Zn2HfSiO6 in R3 by PBEsol (remark: without LO-TO splitting) => top zone-centre optical mode 795 cm⁻¹
Pt₃Fe₂Ni in Pmm2, cell parameters taken from Mn₃Fe₂Ni by PBE => net spin moment 0.76 Bohr magnetons per atom
AlNO4 in I-4 by PBEsol => volume 10.9 A^3/atom
hcp Co, biaxially strained by +1.6% in the (0001) plane by PET-OMat-S (machine-learned potential) => volume 11.0 A^3/atom; vs measured: unstrained Co (P63/mmc): volume = 11.08 Å³/atom (diffraction)
Sn3Se2Te in P-3m1, +1.5% biaxial strain in the (0001) plane, other dimensions held by PBEsol => ⟨dNN⟩ 3.033 Å, shortest Sn–neighbor distance in the first coordination shell 3.009 Å, maximum distance from Sn to its first-shell neighbors 3.146 Å
RuCo₂NiSi₈ in Pmmm by r2SCAN (remark: doubtful: it includes the strain energy of another functional's geometry) => heat of formation -0.38 eV per atom
ordered Ge₀.₁₂₅Si₀.₈₇₅C in R3m by GFN1-xTB (tight binding) => volume 11.4 A^3/atom
V₆AlSiC₄ in P6̄m2 by PET-OMat-S (machine-learned potential) => volume 10.8 A^3/atom